First-principles data

At the r²SCAN level, Zr3InN (Cmcm) shows a ρλ product of 17.7 10⁻¹⁶ Ω m², a resistivity times electron mean free path along the axis where the product is smallest of 9.3 10⁻¹⁶ Ω m², a highest ρλ among the transport axes of 51.0 10⁻¹⁶ Ω m² and a transport spin polarization (negative if minority spins dominate) of 0.00 %.
According to r2SCAN+rVV10, Ta2Cr (P42/mnm) has a mass per unit volume of 14.13 g/cm³, an energy relative to competing phases of 82 meV per atom, a cohesive energy of 6.73 eV/atom and a density of states at the Fermi energy of 0.84 per eV per atom.
At the r2SCANh level, HfGeTe3 (Pnma) shows an enthalpy of formation of -0.63 eV/atom.
According to r²SCAN, Ba4CeMn3O12 (R-3m) has an enthalpy of formation of -2.84 eV/atom.
At the r2SCAN+rVV10 level, the (11-20) surface of Nd3Pt2 (R-3) shows a surface energy σ of 1.14 J m-2.
According to r2SCAN+rVV10, the (100) surface of InGa2AlO6 (C2/m) has an ionization potential (semilocal DFT) of 6.93 eV and an EA (semi-local DFT) of 3.97 eV.
According to HSE06, Pb15Zr16GeO48 (Imm2) has a calculated energy band gap of 3.65 eV.
At the r²SCAN level, RuNb8Mo3O32 (P1) (remark: the magnetic order is undecided) shows a maximum local moment m_max of 0.73 μB, a saturation magnetic polarisation Js of 0.00 T and an energy change from FM to the most stable non-FM ordering of -1 meV per magnetic atom.
According to r²SCAN, the (01-18) surface of SrHf3N4 (R-3m) has an electron work function of 2.14 eV.
According to r²SCAN, the (011) surface of CaIrCu (Imma) (slab: large) has a r²SCAN adsorption energy of H2O of -0.95 eV, a r²SCAN adsorption energy of NH3 of -0.86 eV and an adsorption energy of H2O relative to that of NH3 at the r²SCAN level of -0.090 eV.
At the r2SCAN+rVV10 level, chalcopyrite CuInTe2 shows a mean atomic volume of 29.8 Å^3/atom. Measurements on it find a volume of 29.33 Å³/atom (diffraction).
At the r²SCAN level, δ-Y2S3 shows a calculated energy band gap of 1.87 eV. In experiments on it, the band gap is 2.58 eV (monoclinic).
At the RPBE level, the (100) surface of aluminate sodalite Cd4Al6O12Te shows a RPBE adsorption energy of H of -1.36 eV.
According to HSE06, Sr4ZrTi3O12 (Pmmm) has a calculated Eg^SOC of 3.57 eV, a mass per unit volume of 5.20 g/cm³ and an energy relative to competing phases of 25 meV per atom.
At the r²SCAN level, Cu3FeS4 (P3m1) shows an enthalpy of formation of -0.35 eV/atom.
According to LDA, La2Ir2Si (C2/c) has a bulk modulus B0 of 122 GPa.
At the PBEsol level, the (11-26) surface of HfNi6Si4 (R-3m) (no spin) shows a surface energy σ of 2.07 J m-2.
According to r²SCAN, Ni3CuGa (Pnma) (remark: 70% if the elements aren't told apart) has an area fraction of the dominant facet family in the Wulff shape of 36 %.
At the RPA, on RPBE's structures level, the (001) surface of Zr3AlO (Cmcm) shows a CO adsorption energy (RPA) of -2.63 eV.
At the HSE06 level, K2ZnSiO4 (Pca21) shows a calculated Eg (direct) of 5.42 eV, a mass per unit volume of 3.36 g/cm³ and an energy relative to competing phases of -26 meV per atom.
According to r²SCAN, WAs2 (C2/m) has a modulus of rigidity of 95 GPa and a Young's modulus E of 238 GPa.
According to r2SCAN, against HSE06's band edges, Cl in an interstitial position in Mg2AsN3 (Cmc21) has a donor ionization energy of 1.54 eV, an acceptor ionization energy of 2.62 eV and an ionization energy of the deepest defect level, measured from the nearer band edge of 1.54 eV.
At the PBE0 level, Ba3SrLa8F32 (P1) shows a static k value of 15.2.
At the r²SCAN level, SrZr3O (Cmcm) shows a bulk modulus B0 of 62 GPa.
According to HSE06, ZnAlSbTe (Pmn21) has a calculated Eg (direct) of 2.13 eV and a calculated Eg^SOC of 1.92 eV.
At the r2SCAN+rVV10 level, a neutral Se vacancy defect in InGaTeSe (P-6m2) shows a change in total supercell magnetisation on introducing a vacancy of 0.00 μB.
According to r²SCAN, the (010) surface of Ni2HfGe (Cmcm) (ISPIN = 1) has a surface energy σ of 1.98 J m-2.
At the GW (G0W0 from r2SCAN) level, BaNd2S4 (Pnma) (remark: 4f levels left out) shows a calculated energy band gap of 3.04 eV.
According to r2SCAN+rVV10, Sm3RuGa3 (Cmcm) (remark: 4f moments left out) has a net spin moment of 0.00 Bohr magnetons per atom.
According to the study of a defect (r2SCAN, against HSE06's band edges), C in an interstitial position in zinc-blende ZnSe (F-43m) has a ΔEf of the defect at midgap under optimal growth conditions for its formation of 5.63 eV and an energy to form the interstitial from its elemental reservoir at a mid-gap Fermi level of 5.63 eV.
At the r2SCAN+rVV10 level, MoAs (P-6m2) shows an enthalpy of formation of -0.29 eV/atom.
According to the study of doping limits (r2SCAN+rVV10, against HSE06's band edges), SrCu2GeS4 (I-42m) has a CBM energy minus n-type Fermi-level pinning energy of 1.32 eV.